{"compound": "Mn2FePb3", "space_group": "Cmmm", "method": "HSE06", "density of electronic states g(E) within roughly 0.2 eV on either side of the Fermi level [states/eV per atom]": 0.308, "spin polarisation near the Fermi level [%]": -8.68, "largest on-site spin moment [Bohr magnetons]": 4.265}
{"compound": "CaGe2P2", "space_group": "R-3m", "system": "+0.8% biaxial strain in the (0001) plane", "method": "r2SCAN", "density of electronic states g(E) within roughly 0.2 eV on either side of the Fermi level [states/eV per atom]": 0.061, "strain energy per atom [meV atom⁻¹]": 1.164, "average in-plane stress (tensile positive) [GPa]": 1.246}
{"compound": "WC-type NbN", "system": "+2.25% shear strain between [1-100] and [0001]", "method": "r2SCAN", "density of electronic states g(E) within roughly 0.2 eV on either side of the Fermi level [states/eV per atom]": 0.091, "strain energy per atom [meV atom⁻¹]": 3.910, "stress in shear [GPa]": 5.097}
{"compound": "Sc3AuGa3Ge2", "space_group": "P-62m", "method": "r2SCAN+rVV10", "density of electronic states g(E) within roughly 0.2 eV on either side of the Fermi level [states/eV per atom]": 0.505}
{"compound": "Ta2Pb", "space_group": "I4/mmm", "method": "PBEsol+SOC", "density of electronic states g(E) within roughly 0.2 eV on either side of the Fermi level [states/eV per atom]": 0.438, "average band velocity magnitude at E_F [10⁵ m/s]": 4.565}
{"compound": "Zr2Sn", "space_group": "P63/mmc", "method": "LAK", "density of electronic states g(E) within roughly 0.2 eV on either side of the Fermi level [states/eV per atom]": 0.297}
{"compound": "Fe3Pt", "space_group": "P4/mmm", "method": "OFR2", "density of electronic states g(E) within roughly 0.2 eV on either side of the Fermi level [states/eV per atom]": 0.876, "spin polarisation near the Fermi level [%]": -68.26, "largest on-site spin moment [Bohr magnetons]": 2.873, "experiment": "Fe3Pt (Pm-3m): ordered moment = 2.7 μB (for Fe)"}
{"compound": "ZnSnS", "space_group": "P3m1", "system": "on the lattice of HgSnS", "method": "MS2", "density of electronic states g(E) within roughly 0.2 eV on either side of the Fermi level [states/eV per atom]": 0.358, "average band velocity magnitude at E_F [10⁵ m/s]": 6.324}
{"compound": "Co2NiCu2Al5", "space_group": "Cm", "method": "HSEsol", "density of electronic states g(E) within roughly 0.2 eV on either side of the Fermi level [states/eV per atom]": 0.372}
{"compound": "Ti2CoNiSi2", "space_group": "R3m", "method": "PBEsol+SOC", "density of electronic states g(E) within roughly 0.2 eV on either side of the Fermi level [states/eV per atom]": 0.681}
{"compound": "K2FeRuO6", "space_group": "R3m", "system": "-1.5% uniaxial strain along [0001]", "method": "OFR2", "density of electronic states g(E) within roughly 0.2 eV on either side of the Fermi level [states/eV per atom]": 0.271, "spin polarisation near the Fermi level [%]": -12.03, "largest on-site spin moment [Bohr magnetons]": 1.355}
{"compound": "Zr3S3Se2Te", "space_group": "P3m1", "system": "on the lattice of Ti3S3Se2Te", "method": "rev-vdW-DF2", "density of electronic states g(E) within roughly 0.2 eV on either side of the Fermi level [states/eV per atom]": 0.614}
{"compound": "Rh2Pd", "space_group": "P-3m1", "method": "PBEsol", "density of electronic states g(E) within roughly 0.2 eV on either side of the Fermi level [states/eV per atom]": 1.635, "average band velocity magnitude at E_F [10⁵ m/s]": 3.576}
{"compound": "Cs2NaZnF6", "space_group": "Fm-3m", "system": "-0.5% biaxial strain in the (111) plane", "method": "r2SCAN+SOC", "remark": "doubtful: the average over energy may be far from the value at the Fermi level itself, and can even change the other way", "density of electronic states g(E) within roughly 0.2 eV on either side of the Fermi level [states/eV per atom]": 0.919}
{"compound": "TiZr2C2", "space_group": "Immm", "system": "+3% biaxial strain in the (001) plane, other dimensions held", "method": "HSE06", "density of electronic states g(E) within roughly 0.2 eV on either side of the Fermi level [states/eV per atom]": 0.410, "strain energy per atom [meV atom⁻¹]": 34.91, "average in-plane stress (tensile positive) [GPa]": 12.21}
{"compound": "Au5Al", "space_group": "P4/mmm", "system": "+0.8% biaxial strain in the (001) plane", "method": "r2SCAN+D3(BJ)", "density of electronic states g(E) within roughly 0.2 eV on either side of the Fermi level [states/eV per atom]": 0.279}
{"compound": "NbSi2", "space_group": "Cmcm", "method": "PBEsol", "density of electronic states g(E) within roughly 0.2 eV on either side of the Fermi level [states/eV per atom]": 0.424, "arithmetic mean of the Voigt and Reuss shear moduli [GPa]": 88.40, "E_Hill [GPa]": 225.4, "ν_VRH": 0.275, "speed of sound (longitudinal, polycrystalline) [km s⁻¹]": 7.138, "aggregate shear-wave velocity V_S [km s⁻¹]": 3.976, "experiment": "NbSi2 (P6222): shear modulus = 153.2 GPa (single crystal, resonant ultrasound spectroscopy), Young's modulus = 362 GPa; NbSi2 (P6422): Poisson's ratio = 0.18 (single crystal, isotropic average of resonant ultrasound elastic constants)"}
{"compound": "LiCuAg3Zn4", "space_group": "Imm2", "method": "GAM", "density of electronic states g(E) within roughly 0.2 eV on either side of the Fermi level [states/eV per atom]": 0.276}
{"compound": "SnMoS2Se2", "space_group": "Pm", "system": "at 8 GPa", "method": "r2SCAN+rVV10", "density of electronic states g(E) within roughly 0.2 eV on either side of the Fermi level [states/eV per atom]": 0.429}
{"compound": "Ca2WInO6", "space_group": "Fm-3m", "system": "at 2 GPa", "method": "LAK", "remark": "doubtful: the average over energy may be far from the value at the Fermi level itself, and can even change the other way", "density of electronic states g(E) within roughly 0.2 eV on either side of the Fermi level [states/eV per atom]": 0.728}
{"compound": "Zr8Ni", "space_group": "I4/mmm", "method": "PBEsol", "density of electronic states g(E) within roughly 0.2 eV on either side of the Fermi level [states/eV per atom]": 1.386}
{"compound": "Zr3Zn4Si2", "space_group": "P-62m", "method": "r2SCAN+SOC", "density of electronic states g(E) within roughly 0.2 eV on either side of the Fermi level [states/eV per atom]": 0.643}
{"compound": "Ti6IrBi", "space_group": "Pm-3", "system": "at 1.5 GPa", "method": "vdW-DF-C09", "density of electronic states g(E) within roughly 0.2 eV on either side of the Fermi level [states/eV per atom]": 1.126}
{"compound": "TiVPd4", "space_group": "C2/m", "method": "WC", "density of electronic states g(E) within roughly 0.2 eV on either side of the Fermi level [states/eV per atom]": 0.904}
{"compound": "Mg3NbAu4", "space_group": "P4/mmm", "system": "-1% biaxial strain in the (001) plane", "method": "r2SCAN", "remark": "doubtful: the k-mesh, or the interpolation on it, may be too coarse", "density of electronic states g(E) within roughly 0.2 eV on either side of the Fermi level [states/eV per atom]": 0.395}
{"compound": "Sc4Co3", "space_group": "R-3m", "method": "r2SCAN", "density of electronic states g(E) within roughly 0.2 eV on either side of the Fermi level [states/eV per atom]": 0.607, "arithmetic mean of the Voigt and Reuss shear moduli [GPa]": 39.58, "E_Hill [GPa]": 104.9, "C11 [GPa]": 154.0, "C12 [GPa]": 71.20, "C13 [GPa]": 81.34}
{"compound": "SnZn3Se4", "space_group": "I4/mmm", "method": "r2SCAN", "density of electronic states g(E) within roughly 0.2 eV on either side of the Fermi level [states/eV per atom]": 0.207}
{"compound": "ErZnSn", "space_group": "P63/mmc", "method": "r2SCAN", "density of electronic states g(E) within roughly 0.2 eV on either side of the Fermi level [states/eV per atom]": 1.583, "spin polarisation near the Fermi level [%]": -72.50, "largest on-site spin moment [Bohr magnetons]": 2.807}
{"compound": "URhSn", "space_group": "P-62m", "method": "PBEsol", "density of electronic states g(E) within roughly 0.2 eV on either side of the Fermi level [states/eV per atom]": 1.882, "spin polarisation near the Fermi level [%]": 87.72, "largest on-site spin moment [Bohr magnetons]": 1.894, "experiment": "ordered moment = 2.1 μB (for U, neutron scattering)"}
{"compound": "Nb5Te2", "space_group": "I4/mmm", "system": "+2% biaxial strain in the (001) plane", "method": "vdW-DF-cx", "density of electronic states g(E) within roughly 0.2 eV on either side of the Fermi level [states/eV per atom]": 0.866}
{"compound": "HfNbZrS6", "space_group": "R3", "method": "LDA", "density of electronic states g(E) within roughly 0.2 eV on either side of the Fermi level [states/eV per atom]": 0.512}
{"compound": "In4CaBi2", "space_group": "C2/m", "method": "r2SCAN", "density of electronic states g(E) within roughly 0.2 eV on either side of the Fermi level [states/eV per atom]": 0.487}